Computed values

Crystal, Symmetry, Method, Calculated largest gap near EF [eV], Calculated HOMO-LUMO gap [eV], experiment
ordered HfS₀.₅Se₁.₅, "P3m1, no. 156", PBE+D3(BJ), 0.314, 0.314, "HfS0.5Se1.5 (alloy, P-3m1): band gap = 1.35 eV (300 K, optical absorption edge)"